Calculated properties

When Sr$_{2}$CP$_{2}$BrI in Cm, No. 8 is calculated with evGW@r2SCAN, the calculated energy gap is 3.27 eV.
When HgZn2SeTe2 in Imm2 (+0.5% uniaxial strain along [010]) is calculated with HISS, the calculated energy gap is 1.43 eV.
When Mg$_{2}$GaSi in Amm2, No. 38 (-2.25% uniaxial strain parallel to [100]) is calculated with DFT-HSE06, the calculated energy gap is 0.00 eV.
When Pb2Nb2O7 in C2/m (on the lattice of Sn2Nb2O7) is calculated with DD-r2SCANH+SOC, the calculated energy gap is 3.92 eV.
We ran DFT-HSE06 on scheelite LaNbO$_{4}$ and found that its calculated energy gap is 5.77 eV. Experimentally, LaNbO4 (monoclinic fergusonite, C2/c) has a band gap of 4.35 eV (powder, UV-vis diffuse reflectance).
When Ga$_{3}$P$_{2}$As in I-4m2, No. 119 is calculated with Hartree-Fock, the calculated energy gap is 7.33 eV.
We ran DD-r2SCANH+SOC on Ca$_{3}$Sn$_{2}$PbTe$_{6}$ in C2/m, No. 12 (+1% (001) biaxial strain, out-of-plane dimension fixed) and found that its calculated energy gap is 0.25 eV.
We ran DFT-HSE06 on Sn$_{7}$Si$_{3}$ in R3m, No. 160 and found that its calculated energy gap is 0.00 eV.